At the PBEsol+DMFT level, NbAuLi [Cmme, #67] (P = 9 GPa) shows a largest lasting moment of a d shell in the paramagnet of 0.102 μB, a largest instantaneous moment of a d shell of 1.747 μB and a mass enhancement of the quasiparticles of 1.084.
At the PET-MAD-S 1.6 (machine-learned potential) level, Zr5Mo [Cmmm, #65] (remark: without LO-TO splitting) shows a top optical phonon of 185 cm-1.
At the PBEsol level, Sr3CaAu [Pm-3m, #221] shows a density of states within about 0.2 eV of the Fermi level of 0.814 states/eV per atom, a shear modulus (Hill average) of 11.31 GPa, a Young's modulus (Hill average) of 28.88 GPa, an elastic constant C11 of 44.51 GPa, an elastic constant C12 of 10.01 GPa and an elastic constant C44 of 8.48 GPa.
At the HSE06+D3(BJ) level, HfZr2S6 [P-31m, #162] (remark: doubtful: it includes the strain energy of another functional's geometry) shows an energy of mixing from HfS2 and ZrS2 in the P-3m1 structure of 0.647 meV/atom.
At the PBEsol level, Mg2Zr2Zn [I4/mmm, #139] shows a density of states within about 0.2 eV of the Fermi level of 0.690 states/eV per atom, a shear modulus (Hill average) of 34.86 GPa, a Young's modulus (Hill average) of 89.83 GPa, an elastic constant C11 of 102.2 GPa, an elastic constant C12 of 60.61 GPa and an elastic constant C13 of 56.91 GPa.
At the PET-OMat-S (machine-learned potential) level, SrTaP2O8 [C2/m, #12] shows a bulk modulus of 69 GPa.
At the PBEsol level, Hg6SSeTe4 [P3m1, #156] shows an elastic constant C44 of 11.48 GPa, a Poisson's ratio (Hill average) of 0.364, a longitudinal speed of sound in a polycrystal of 2.801 km/s, a transverse speed of sound in a polycrystal of 1.295 km/s and an elastic Debye temperature of 136.9 K.
According to PBEsol, RuNiAgAl2 [I4mm, #107] has a phonon-limited resistivity at 300 K of 9.8 μΩ cm.
According to optB88-vdW, Cs2K2Mg4SbAs3 [I4mm, #107] (+1.5% biaxial strain parallel to (001)) has a theoretical band gap of 0.95 eV.
According to PET-OMat-S (machine-learned potential), chalcopyrite CuGaTe2 [I-42d] (+3% uniaxial strain along [100], other dimensions held) has an energy relative to the unstrained cell of 5.130 meV/atom and a uniaxial stress, positive in tension of 1.921 GPa.
According to HSE06, SrZnAs [C2/m, #12] has a lowest optical phonon at the zone centre (negative if imaginary) of 90.09 cm⁻¹.
At the rMGGAC level, Li2YSbTeSe3 [Pm] shows a hole mass (harmonic mean over directions) of 0.361 m_e.
At the PET-OMat-S (machine-learned potential) level, WMo2Ni [I4/mmm, #139] shows an elastic constant C44 of 111.5 GPa, a Poisson's ratio (Hill average) of 0.369, a longitudinal speed of sound in a polycrystal of 5.190 km/s, a transverse speed of sound in a polycrystal of 2.368 km/s and an elastic Debye temperature of 324.2 K.
According to HSE06, BaAgGe3 [I4mm] has a density of states within about 0.2 eV of the Fermi level of 0.181 states/eV per atom.
According to RS-DDH, Al6P5As [P-4m2, #115] (+1.6% [001] uniaxial strain) has a theoretical band gap of 2.05 eV.
At the HSE06 level, NbSn2 [I4/mcm, #140] shows a volume of 22.2 Å³/atom. In the lab, NbSn2 (Fddd) shows a volume of 22.12 Å³/atom (diffraction).
At the r2SCAN level, platinum diselenide [Fd-3m, #227] (remark: without LO-TO splitting) shows a top optical phonon of 225 cm-1.
According to r2SCAN, cupric oxide [P42/mmc, #131] (+3% biaxial strain parallel to (100)) (remark: doubtful) has a lowest optical phonon at the zone centre (negative if imaginary) of 171.2 cm⁻¹.
According to HSE06, rutile GeO2 [P42/mnm] (+1.8% shear strain between [001] and [100]) has a theoretical smallest direct gap of 3.819 eV, an energy relative to the unstrained cell of 1.483 meV/atom and a shear stress of 2.847 GPa. Experiment gives unstrained GeO2 (rutile, P42/mnm) a band gap of 4.6 eV.
At the DD-r2SCANH level, Ga2TeS [P63mc, #186] (P = 1 GPa) shows a theoretical smallest direct gap of 1.698 eV.
According to HSEsol, Cs2RhF5 [P4/mmm, #123] (remark: doubtful) has a mean electron mass of 0.71 m_e.
At the OFR2 level, Ti2WNi [P4/mmm, #123] shows a volume of 14.5 Å³/atom.
At the LDA level, Nb3IrNi2 [P4/mmm, #123] shows a volume of 14.3 Å³/atom.
According to PET-OMat-S (machine-learned potential), Sr4SSe3 [P4/mmm, #123] has an energy of formation of -2.08 eV/atom.
According to LDA, MgZnSn2O6 [R3, #146] has a mean electron mass of 0.24 m_e.
According to HISS, tetragonal WO3 [P4/ncc] (+2% biaxial strain in the (001) plane, other dimensions held) has a highest zone-centre vibration of the computed cell of 1113 cm⁻¹, an energy relative to the unstrained cell of 13.26 meV/atom and a mean in-plane stress, positive in tension of 9.294 GPa.
According to BLYP, AgInSe2O8 [C2/m, #12] (remark: doubtful: it includes the strain energy of another functional's geometry) has an energy of formation of -0.33 eV/atom.
According to r2SCAN, HfV2O4 [I41/amd, #141] has a net moment of 0.00 μB/atom.
According to DD-r2SCANH, Ba4Po3S [Pm-3m] has a theoretical band gap of 2.81 eV.
According to WC, InGaNAs [Pm, #6] has a density of states within about 0.2 eV of the Fermi level of 0.163 states/eV per atom.
According to r2SCAN, RbCuS [Cmcm, #63] (remark: without LO-TO splitting) has a top optical phonon of 418 cm-1.
According to BLYP, Pt2Si [I4/mmm] (-1.2% biaxial strain in the (100) plane) (remark: without LO-TO splitting) has a top optical phonon of 293 cm-1.